compound; space group; system; theory; theoretical bandgap [eV]; observed
NbMoN(100) surface; P4/nmm; film thickness 9.2 Å; r2SCAN; 0.00; -
Ni₃Ge₂(0001) surface; R3̄m; film thickness 12.2 Å; PBEsol; 0.00; -
LaCrF₆(001) surface; Fm3̄m; film thickness 12.6 Å; r2SCAN; 2.65; -
Pb₂SeTe; P2/m; -; HSE12; 0.98; PbSe0.5Te0.5 (alloy, Fm-3m): band gap 0.3 eV (300 K, optical gap)
Pb5SSe2Te2; Immm; (100) surface, 8.8 Å film; HSE06; 1.10; -
Y₃Ag₂Si₄; C2/m; -; PBEsol; 0.00; -
AuNiBi₂; P3̄m1; -; HSE06; 0.00; -
LaY₄Al₅; P4/mmm; -; HSE06; 0.00; -
Fe₄Co₃Pd; I4₁/amd; -; PBEsol+DMFT; 0.00; -
HgAsP; -; (112̄0)-oriented slab, thickness ≈ 9 Å, indices referred to the ordered cell, N substituted for the outermost P; HSE12s; 0.64; -
CdZn₂SSe₂; I4̄m2; -; LDA; 0.98; -
Sr2CaBN3; P4/mmm; (110) surface, 7.8 Å film; HSE06; 1.79; -
Hf₂ZrS₂Se₄; C2/m; 2D form, 1 ML; HSE06+D3; 1.40; -
SnZrBr₆(112̄0) surface; R3̄; film thickness 6.8 Å; HISS; 3.87; -
TiCoGeSi(100) surface; Pmn2₁; film thickness 3.8 Å; r2SCAN; 0.00; -
Y2Zr2BiSb; Cmcm; -; r2SCAN; 0.00; -